Q: What does r2SCAN meta-GGA give for tetragonal MgPd4PtSb in P4/mmm, no. 123?
A: The average volume per atom is 16.9 A^3/atom.

Task: estimate the r2SCAN meta-GGA result for rhombohedral Na2AuZn3 in R-3m, no. 166.
Answer: average volume per atom 18.3 A^3/atom

Q: What does r2SCAN+U give for Sr4NiRu3O12 in Im-3m?
A: The average volume per atom is 12.1 A^3/atom.

Task: estimate the r2SCAN+rVV10 result for monoclinic Ba2CaLaTe4 in P2/m, no. 10.
Answer: average volume per atom 37.4 A^3/atom

Experimentally, VMnAs (P4/nmm) has a volume of 14.97 Å³/atom (diffraction).
Q: What does r2SCAN meta-GGA give for orthorhombic VMnAs in Pnma, no. 62?
A: The average volume per atom is 14.7 A^3/atom.

Q: What does r2SCAN meta-GGA give for tetragonal Mn2CoAl3 in P4/mmm, no. 123?
A: The average volume per atom is 13.0 A^3/atom.

Q: What does r2SCAN meta-GGA give for tetragonal La2RhPd3Al4 in P-4m2, no. 115?
A: The average volume per atom is 19.4 A^3/atom.

Q: What does r2SCAN meta-GGA give for orthorhombic URuB4 in Cmmm, no. 65?
A: The average volume per atom is 10.2 A^3/atom.

Q: What does r2SCAN+U give for monoclinic PuV3O9 in C2/c, no. 15?
A: The average volume per atom is 19.2 A^3/atom.

Q: What does r2SCAN meta-GGA give for orthorhombic La6Au5In in Immm, no. 71?
A: The average volume per atom is 27.4 A^3/atom.

Task: estimate the r2SCAN+U result for monoclinic MgMn2Fe2(PO4)4 in Pm, no. 6.
Answer: average volume per atom 11.8 A^3/atom

Q: What does r2SCAN meta-GGA give for tetragonal Ti4ON in I41md, no. 109?
A: The average volume per atom is 12.2 A^3/atom.

Task: estimate the r2SCAN meta-GGA result for tetragonal CrMnIr6 in P4/mmm, no. 123.
Answer: average volume per atom 13.8 A^3/atom

Task: estimate the r2SCAN+rVV10 result for BaCaZnSb2 in Cmc21.
Answer: average volume per atom 31.1 A^3/atom

Task: estimate the r2SCAN meta-GGA result for orthorhombic ScCoIn in Pnma, no. 62.
Answer: average volume per atom 18.3 A^3/atom

Q: What does r2SCAN meta-GGA give for HfTiNbPd in P4mm?
A: The average volume per atom is 17.6 A^3/atom.

Task: estimate the r2SCAN meta-GGA result for Ba2Mg6CuZn in Fm-3m.
Answer: average volume per atom 27.8 A^3/atom

Task: estimate the r2SCAN meta-GGA result for cubic La3FeIn in Pm-3m, no. 221.
Answer: average volume per atom 29.0 A^3/atom

Task: estimate the r2SCAN meta-GGA result for Sr2Zn3InGe4 in P-4m2.
Answer: average volume per atom 21.6 A^3/atom

Q: What does r2SCAN meta-GGA give for La6Ag3Al in P21/m?
A: The average volume per atom is 29.5 A^3/atom.

Task: estimate the r2SCAN+rVV10 result for triclinic C22H24CuN4O4 in P-1, no. 2.
Answer: average volume per atom 9.1 A^3/atom

Q: What does r2SCAN meta-GGA give for cubic Ba2YVO6 in Fm-3m, no. 225?
A: The average volume per atom is 14.1 A^3/atom.

Task: estimate the r2SCAN+rVV10 result for orthorhombic MgMoPoO6 in P21212, no. 18.
Answer: average volume per atom 13.1 A^3/atom

Q: What does r2SCAN+rVV10 give for hexagonal Cs2Na12Te7 in P-6, no. 174?
A: The average volume per atom is 31.8 A^3/atom.

Task: estimate the r2SCAN meta-GGA result for tetragonal V4FeNi15 in P4/mmm, no. 123.
Answer: average volume per atom 10.9 A^3/atom

Task: estimate the r2SCAN meta-GGA result for tetragonal Ni2IrZnB in P4/mmm, no. 123.
Answer: average volume per atom 11.7 A^3/atom

Q: What does r2SCAN+rVV10 give for trigonal cesium tellurite in P321, no. 150?
A: The average volume per atom is 25.6 A^3/atom.

Task: estimate the r2SCAN+rVV10 result for monoclinic La6SbSe5 in C2/m, no. 12.
Answer: average volume per atom 29.2 A^3/atom

Q: What does r2SCAN meta-GGA give for monoclinic La12Co2Ir5 in C2/m, no. 12?
A: The average volume per atom is 29.0 A^3/atom.

Task: estimate the r2SCAN meta-GGA result for TmHfF7 in P21.
Answer: average volume per atom 14.8 A^3/atom

Q: What does r2SCAN meta-GGA give for orthorhombic Cu3Zn in Imm2, no. 44?
A: The average volume per atom is 11.9 A^3/atom.

Task: estimate the r2SCAN meta-GGA result for monoclinic MgPtAu in Cm, no. 8.
Answer: average volume per atom 16.2 A^3/atom